PET-OMAD-S (machine-learned potential) gives Cd4SeTe3 in P-4m2 an average volume per atom of 32.6 A^3/atom. r²SCAN gives hexagonal Ni3Sn an average volume per atom of 12.5 A^3/atom. As measured, Ni3Sn (P63/mmc) has a volume of 12.89 Å³/atom (diffraction). r²SCAN gives fluorite-type AuIn2 an average volume per atom of 23.6 A^3/atom. Measurements on AuIn2 (Fm-3m) find a volume of 22.91 Å³/atom (diffraction). DFT-LDA predicts that CSi5 in I-4m2, tetragonal has an average volume per atom of 15.9 A^3/atom. r²SCAN gives C15 lanthanum dialuminide an average volume per atom of 22.4 A^3/atom. r²SCAN predicts that zinc-blende BP in F-43m (+0.75% biaxial strain in the (110) plane) has an average volume per atom of 11.8 A^3/atom. When unstrained BP (F-43m) is measured, the volume is 11.77 Å³/atom (diffraction). DFT-LDA predicts that marcasite FeS2 in Pnnm (at 10 GPa) has an average volume per atom of 12.1 A^3/atom. Experiment gives FeS2 (Pnnm) at ambient pressure a volume of 13.61 Å³/atom (diffraction). GGA-PBEsol predicts that layered LCO (biaxially strained by -0.75% in the (0001) plane) has an average volume per atom of 7.8 A^3/atom. Experimentally, unstrained LiCoO2 (R-3m) has a volume of 8.04 Å³/atom (298 K, diffraction).